At the GGA-PBEsol level, half-Heusler yttrium platinum antimonide shows a lattice constant a of 6.530 Å, a ρ of 9.679 g/cm3, a mean NN distance of 2.828 Å and a minimum atomic pair distance r$_{min}$ of 2.828 Å. In experiments on it, a = 6.538 Å (polycrystal, powder X-ray diffraction at room temperature).